First-principles data

We ran HSE12s on a W-on-Au substitution (next to 9 Au and 3 Sn) in Au$_{5}$Sn (No. 155) (substituted fraction x = 1/20) and found that its near-Fermi-level density of states (DOS, window half-width ≈ 0.4 eV) is 0.304 states/eV per atom. When Se substituting for Te in BaAg3Te3 (R-3) (1 in 12) is calculated with r2SCAN, the near-Fermi-level density of states (DOS, window half-width ≈ 0.4 eV) is 0.599 states/eV per atom. We ran PBEsol on Fe$_{6}$SiGe (No. 123) and found that its near-Fermi-level density of states (DOS, window half-width ≈ 0.4 eV) is 0.914 states/eV per atom, its spin polarisation near the Fermi level is 8.20 %, its highest spin magnetic moment among all atomic sites is 2.541 Bohr magnetons, its magnetocrystalline anisotropy per atom (positive favours an easy axis over an easy plane) is 0.001 meV per atom, its magnetocrystalline anisotropy energy density (positive for an easy axis) is 0.016 MJ/m³ and its orbital part of the moment on the most strongly magnetic element is 0.029 Bohr magnetons. We ran r2SCAN+D3(BJ)-ATM on a neutral Al-on-vanadium antisite defect in V$_{2}$AlN (No. 194) (32 atoms per supercell) and found that its near-Fermi-level density of states (DOS, window half-width ≈ 0.4 eV) is 0.649 states/eV per atom. We ran PBEsol on Rh substituting for Ti in gamma-TiAl (P4/mmm) (6.25% Rh) and found that its near-Fermi-level density of states (DOS, window half-width ≈ 0.4 eV) is 0.884 states/eV per atom. We ran LDA on a Pt-on-Fe substitution in CaMnFeSi$_{2}$ (No. 119) (substituted fraction x = 1/5) and found that its near-Fermi-level density of states (DOS, window half-width ≈ 0.4 eV) is 0.625 states/eV per atom, its spin polarisation near the Fermi level is -25.66 %, its net spin magnetic moment per cell is 14.63 Bohr magnetons and its highest spin magnetic moment among all atomic sites is 2.172 Bohr magnetons. We ran HSE06 on NbPt3 (Pmmn) and found that its near-Fermi-level density of states (DOS, window half-width ≈ 0.4 eV) is 0.417 states/eV per atom. We ran HSE06 on Ca3Cu2Ga9 (C2/m) and found that its near-Fermi-level density of states (DOS, window half-width ≈ 0.4 eV) is 0.192 states/eV per atom. When a Zn-on-Ag substitution in Mg$_{2}$NiAg (No. 123) (substituted fraction x = 1/8) is calculated with HSE06, the near-Fermi-level density of states (DOS, window half-width ≈ 0.4 eV) is 0.335 states/eV per atom. We ran LDA on Zr3NbSe8 (R-3m) and found that its near-Fermi-level density of states (DOS, window half-width ≈ 0.4 eV) is 0.358 states/eV per atom. When an As-on-Si substitution in La$_{2}$AlSi (No. 26) (substituted fraction x = 1/8) is calculated with HSE06, the near-Fermi-level density of states (DOS, window half-width ≈ 0.4 eV) is 0.706 states/eV per atom. When TaRh (No. 51) is calculated with HSE06, the near-Fermi-level density of states (DOS, window half-width ≈ 0.4 eV) is 0.639 states/eV per atom. We ran HSE06 on a neutral Ti vacancy in TiMo5Al2 (P-4m2) (32-atom cell) and found that its near-Fermi-level density of states (DOS, window half-width ≈ 0.4 eV) is 0.461 states/eV per atom. We ran r2SCAN+rVV10 on a Zn-on-Fe substitution in FeAl$_{3}$Si$_{2}$ (No. 60) (substituted fraction x = 1/4) and found that its near-Fermi-level density of states (DOS, window half-width ≈ 0.4 eV) is 0.272 states/eV per atom. When neutral interstitial Mg in SrMgZn (No. 157) (27 atoms per supercell) is calculated with TASK, the near-Fermi-level density of states (DOS, window half-width ≈ 0.4 eV) is 0.612 states/eV per atom. We ran HSE06 on a Mo-on-Cr substitution in TiCr$_{2}$ (No. 227) (substituted fraction x = 1/16) and found that its near-Fermi-level density of states (DOS, window half-width ≈ 0.4 eV) is 0.413 states/eV per atom. When a Pb-on-Si substitution in Pd$_{5}$Si (No. 63) (substituted fraction x = 1/6) is calculated with r2SCAN+rVV10, the near-Fermi-level density of states (DOS, window half-width ≈ 0.4 eV) is 0.679 states/eV per atom. As measured, MgTb (Pm-3m) has an ordered moment of 7.34 μB (for Tb, 4.2 K, neutron diffraction). We ran HSE06 on B2 MgTb (remark: doubtful: the cells may be in different spin or electronic states, so their differences needn't come from the stated change) and found that its near-Fermi-level density of states (DOS, window half-width ≈ 0.4 eV) is 1.782 states/eV per atom, its spin polarisation near the Fermi level is -67.54 % and its highest spin magnetic moment among all atomic sites is 6.534 Bohr magnetons. We ran PBEsol on a neutral Mo-on-Zr antisite defect (site 2 of 2) in ZrMoN$_{2}$ (No. 148) (48 atoms per supercell) and found that its near-Fermi-level density of states (DOS, window half-width ≈ 0.4 eV) is 0.327 states/eV per atom. When a Sn-on-Nb substitution in A15 niobium-germanium (substituted fraction x = 1/24) is calculated with r2SCAN, the near-Fermi-level density of states (DOS, window half-width ≈ 0.4 eV) is 0.798 states/eV per atom. We ran PBEsol on a neutral Ti-site vacancy (site 1 of 3) in Ti$_{3}$MoSi$_{4}$ (No. 6) (32 atoms per supercell) and found that its near-Fermi-level density of states (DOS, window half-width ≈ 0.4 eV) is 0.541 states/eV per atom. We ran PBEsol on neutral interstitial Ni in Y$_{2}$Ni$_{2}$Te (No. 187) (35 atoms per supercell) and found that its near-Fermi-level density of states (DOS, window half-width ≈ 0.4 eV) is 0.840 states/eV per atom. When Mg$_{2}$Rh$_{5}$B$_{2}$Ge (No. 127) is calculated with optB88-vdW, the near-Fermi-level density of states (DOS, window half-width ≈ 0.4 eV) is 0.237 states/eV per atom. When a neutral Sr-site vacancy in Sr$_{2}$ZnGa$_{4}$Al$_{3}$ (No. 115) (30 atoms per supercell) is calculated with HISS, the near-Fermi-level density of states (DOS, window half-width ≈ 0.4 eV) is 0.261 states/eV per atom. We ran LDA on Ca2Ru4B2Sn3Si (I4mm) and found that its near-Fermi-level density of states (DOS, window half-width ≈ 0.4 eV) is 0.339 states/eV per atom and its mixing enthalpy with respect to P4/mmm CaRu$_{2}$BSi$_{2}$ and P4/mmm CaRu$_{2}$BSn$_{2}$ is 4.916 meV per atom. We ran PBEsol on Co substituting for Cu in Pd7Cu (Fm-3m) (1 in 4) (remark: doubtful) and found that its near-Fermi-level density of states (DOS, window half-width ≈ 0.4 eV) is 1.407 states/eV per atom and its net spin magnetic moment per cell is 7.71 Bohr magnetons. We ran PBEsol on a neutral Fe-site vacancy (next to 4 Fe and 4 Ti) in TiFe$_{2}$Ir (No. 216) (32 atoms per supercell) and found that its near-Fermi-level density of states (DOS, window half-width ≈ 0.4 eV) is 0.608 states/eV per atom, its spin polarisation near the Fermi level is -19.55 %, its net spin magnetic moment per cell is 36.69 Bohr magnetons and its highest spin magnetic moment among all atomic sites is 2.865 Bohr magnetons. We ran PBEsol on Pd$_{5}$Zn$_{6}$ (No. 12) (remark: doubtful: it relaxed to a cell whose proportions differ from the given one's by over 8%) and found that its near-Fermi-level density of states (DOS, window half-width ≈ 0.4 eV) is 0.310 states/eV per atom, its Hill-averaged shear modulus G$_{H}$ is 38.35 GPa, its E$_{Hill}$ is 105.4 GPa, its Hill-averaged Poisson ratio is 0.374, its speed of sound (longitudinal, polycrystalline) is 4.441 km s⁻¹ and its polycrystalline transverse sound velocity is 1.991 km s⁻¹. When a Sn-on-Pt substitution in A15 Cr$_{3}$Pt (No. 223) (12.5% Sn substitution) is calculated with r2SCAN+SOC, the near-Fermi-level density of states (DOS, window half-width ≈ 0.4 eV) is 1.194 states/eV per atom. When a neutral Au-on-Sn antisite defect in AgAuSn (No. 216) (24 atoms per supercell) is calculated with HSE06, the near-Fermi-level density of states (DOS, window half-width ≈ 0.4 eV) is 0.329 states/eV per atom. When a Mo-on-Pd substitution in VPd$_{3}$ (No. 221) (substituted fraction x = 1/24) is calculated with r2SCAN (remark: doubtful), the near-Fermi-level density of states (DOS, window half-width ≈ 0.4 eV) is 0.960 states/eV per atom, the spin polarisation near the Fermi level is 45.98 %, the net spin magnetic moment per cell is 11.67 Bohr magnetons and the highest spin magnetic moment among all atomic sites is 1.849 Bohr magnetons. We ran v2-sregTM on Au substituting for Ti (15-fold site) in Ti5Si3 (P63/mcm) (1 in 20) and found that its near-Fermi-level density of states (DOS, window half-width ≈ 0.4 eV) is 0.698 states/eV per atom.